wurtzite InAs by GGA-PBEsol (remark: without LO-TO splitting) → top zone-centre optical mode 211 1/cm; vs lab value: InAs (P63mc): highest zone-centre phonon = 217.2 cm⁻¹ (nanostructure, 78 K, Raman scattering)
Ga2Al4N5P in P3m1, +2.25% biaxial strain in the (11-20) plane by r²SCAN (remark: without LO-TO splitting) → top zone-centre optical mode 778 1/cm
BaRh$_{2}$Cu in R$\bar{3}$m, rhombohedral by HSE (remark: without LO-TO splitting) → top zone-centre optical mode 227 1/cm
ScGaBi$_{2}$S$_{6}$ in Pm, monoclinic by GGA-PBEsol (remark: without LO-TO splitting) → top zone-centre optical mode 343 1/cm
NaCl-type GaTe, (001) biaxial strain, ε$_{∥}$ = +2.25%, ε$_{⊥}$ = 0 by PET-MAD-S 1.6 (machine-learned potential) (remark: without LO-TO splitting) → top zone-centre optical mode 86 1/cm; vs lab value: unstrained GaTe (C2/m): highest zone-centre phonon = 284 cm⁻¹ (Raman scattering)
Cd$_{5}$S$_{3}$Te$_{2}$ in I$\bar{4}$m2, tetragonal, [001] axis strained uniaxially by -0.75% by HSE (remark: without LO-TO splitting) → top zone-centre optical mode 265 1/cm
MgMn$_{3}$Se$_{2}$Te$_{2}$ in P3m1, trigonal, at 8 gigapascals by CHGNet 0.3.0 (machine-learned potential) (remark: without LO-TO splitting) → top zone-centre optical mode 399 1/cm
La2TaNb3Au4 in C222, on the lattice of La2TaNb3Ir4 by PET-OMat-S (machine-learned potential) (remark: without LO-TO splitting) → top zone-centre optical mode 245 1/cm
NbW$_{5}$ in P$\bar{3}$m1, trigonal by SevenNet-l3i5 (machine-learned potential) (remark: without LO-TO splitting) → top zone-centre optical mode 197 1/cm
InN in F$\bar{4}$3m, cubic, ε$_{biax}$ = -1.6% in the (001) plane by vdW-DF2 (remark: without LO-TO splitting) → top zone-centre optical mode 423 1/cm; vs lab value: InN (F-43m): highest zone-centre phonon = 457 cm⁻¹ (film, Raman scattering)
Y$_{2}$SbO$_{2}$ in I4/mmm, tetragonal by MACE-MPA-0 (machine-learned potential) (remark: without LO-TO splitting) → top zone-centre optical mode 508 1/cm
LaAu$_{4}$Zn in F$\bar{4}$3m, cubic by GGA-PBEsol (remark: without LO-TO splitting) → top zone-centre optical mode 213 1/cm
Nb$_{2}$GaP in R$\bar{3}$m, rhombohedral by PET-MAD-S 1.6 (machine-learned potential) (remark: without LO-TO splitting) → top zone-centre optical mode 407 1/cm
TiSnPtSe$_{6}$ in P3m1, trigonal by r2SCAN+D3(BJ) (remark: without LO-TO splitting) → top zone-centre optical mode 279 1/cm
Ni5Li in P4/mmm by GGA-PBEsol (remark: without LO-TO splitting) → top zone-centre optical mode 405 1/cm
TiTa2Mn in P4/mmm by GGA-PBEsol (remark: without LO-TO splitting) → top zone-centre optical mode 274 1/cm
Cu$_{2}$ZnBr$_{4}$ in P$\bar{4}$2m, tetragonal by r²SCAN (remark: without LO-TO splitting) → top zone-centre optical mode 205 1/cm
CrNi2Ag in P4/mmm by HSE (remark: without LO-TO splitting) → top zone-centre optical mode 294 1/cm
InGa$_{2}$AlP$_{4}$ in P$\bar{4}$2m, tetragonal by GGA-PBEsol (remark: without LO-TO splitting) → top zone-centre optical mode 420 1/cm
YSc$_{2}$InN$_{4}$ in P4/mmm, tetragonal, ε$_{biax}$ = -1% in the (001) plane by MACE-MPA-0 (machine-learned potential) (remark: without LO-TO splitting) → top zone-centre optical mode 511 1/cm
MnPd$_{5}$ in P$\bar{6}$2m, hexagonal by PET-OMat-S (machine-learned potential) (remark: not the ground state; without LO-TO splitting) → top zone-centre optical mode 209 1/cm
W$_{2}$MoC$_{3}$ in Cm, monoclinic by GGA-PBEsol (remark: without LO-TO splitting) → top zone-centre optical mode 703 1/cm
trigonal BaSi$_{2}$, [0001]–[1$\bar{1}$00] shear strain: +3.6% by PET-MAD-S 1.6 (machine-learned potential) (remark: without LO-TO splitting) → top zone-centre optical mode 417 1/cm; vs lab value: BaSi2 (orthorhombic, Pnma): highest zone-centre phonon = 486 cm⁻¹ (film, Raman microscopy)
Al$_{2}$Te$_{3}$ in I4$_{1}$md, tetragonal by GGA-PBEsol (remark: without LO-TO splitting) → top zone-centre optical mode 389 1/cm
SnSe2O6 in P21/c, +1.2% biaxial strain in the (100) plane by SevenNet-l3i5 (machine-learned potential) (remark: without LO-TO splitting) → top zone-centre optical mode 830 1/cm
Si$_{4}$GeSn$_{3}$ in Pmm2, orthorhombic, ε$_{biax}$ = +1.6% in the (010) plane by r²SCAN (remark: without LO-TO splitting) → top zone-centre optical mode 423 1/cm
anatase TiO$_{2}$ in I4$_{1}$/amd, tetragonal, ε$_{biax}$ = -2% in the (100) plane by GGA-PBEsol (remark: without LO-TO splitting) → top zone-centre optical mode 666 1/cm; vs lab value: unstrained TiO2 (anatase, I41/amd): highest zone-centre phonon = 639 cm⁻¹ (powder, Raman)
Sr$_{2}$AuP in Fm$\bar{3}$m, cubic by LDA (remark: without LO-TO splitting) → top zone-centre optical mode 165 1/cm
AgSn2 in Fm-3m, on the lattice of CuSn2 by PET-OMat-S (machine-learned potential) (remark: without LO-TO splitting) → top zone-centre optical mode 146 1/cm
vacancy-ordered double perovskite Cs2HfBr6 in Fm-3m, started as I4/m by GGA-PBEsol (remark: without LO-TO splitting) → top zone-centre optical mode 198 1/cm
Co$_{2}$MoSi$_{3}$ in P$\bar{4}$m2, tetragonal by r²SCAN (remark: without LO-TO splitting) → top zone-centre optical mode 413 1/cm
In$_{2}$Al$_{5}$P$_{7}$ in I$\bar{4}$m2, tetragonal by GGA-PBEsol (remark: without LO-TO splitting) → top zone-centre optical mode 456 1/cm